Computed values

NaSTl (P4/nmm), using the AgTlS cell parameters
functional: DD-RSH-CAM
calculated minimum vertical band gap: 2.350 eV

Sn2Ge2SSe3 (R3m), +0.75% uniaxial strain along [11-20]
functional: HSE06
mean atomic volume: 25 Å3/atom

Co2LaMn (R-3m)
functional: r²SCAN
minimum optical phonon frequency ω_min at the Γ point (imaginary modes negative): -119.2 cm⁻¹

BiO2Y2 (I4/mmm), +1.5% uniaxial deformation along [100]
functional: PET-OMat-S (machine-learned potential)
minimum optical phonon frequency ω_min at the Γ point (imaginary modes negative): 57.75 cm⁻¹

ordered CdAl0.75Ga0.25AsO (P1), using the Mg4Al3GaAs4O4 cell parameters
functional: r²SCAN
remark: without LO-TO splitting
highest Γ-point phonon frequency: 734 cm⁻¹

rhombohedral BaBiO3, sheared by +1.12% between the [1-100] and [0001] axes
functional: r²SCAN
remark: doubtful: the cells may differ in a second way, such as a distortion that only some of them made, so their differences needn't come from the stated change
minimum optical phonon frequency ω_min at the Γ point (imaginary modes negative): 45.21 cm⁻¹

GePdSiV (Pmn21)
functional: PET-OMat-S (machine-learned potential)
remark: without LO-TO splitting
highest Γ-point phonon frequency: 366 cm⁻¹

AgCaSi3 (I4mm)
functional: r²SCAN+SOC
mean atomic volume: 19 Å3/atom

CSiTi2 MAX phase, +1% isotropic strain within the (0001) plane
functional: HSE06
mean density of states in a window of roughly ±0.2 eV centred on EF: 0.283 states/eV per atom
strain-induced change in total energy: 3.022 meV atom⁻¹
average in-plane normal stress (+ tensile, − compressive): 3.664 GPa

Cd4ZnTe5 (I-4m2)
functional: optB88-vdW
calculated minimum vertical band gap: 0.514 eV
experiment: Cd4ZnTe5 (alloy, F-43m): band gap = 1.57 eV (300 K, optical transmission cut-on)

In5Sb3SnTe (P1)
functional: HSE06
calculated bandgap: 0.2 eV

AlSc2Zr (P4/mmm)
functional: HSE12s+SOC
calculated bandgap: 0.0 eV

O6PbSrTe (P312), sheared by +3% between the [0001] and [11-20] axes
functional: r²SCAN
calculated bandgap: 2.3 eV

Ba2CdO3 (P-3m1)
functional: HSE06
calculated bandgap: 3.0 eV

rock-salt ScSe, +1% isotropic strain within the (001) plane
functional: MS1
mean atomic volume: 21 Å3/atom
experiment: unstrained ScSe (Fm-3m): volume = 20.09 Å³/atom (diffraction)

AlGaNP (P3m1)
functional: r²SCAN
minimum optical phonon frequency ω_min at the Γ point (imaginary modes negative): 73.66 cm⁻¹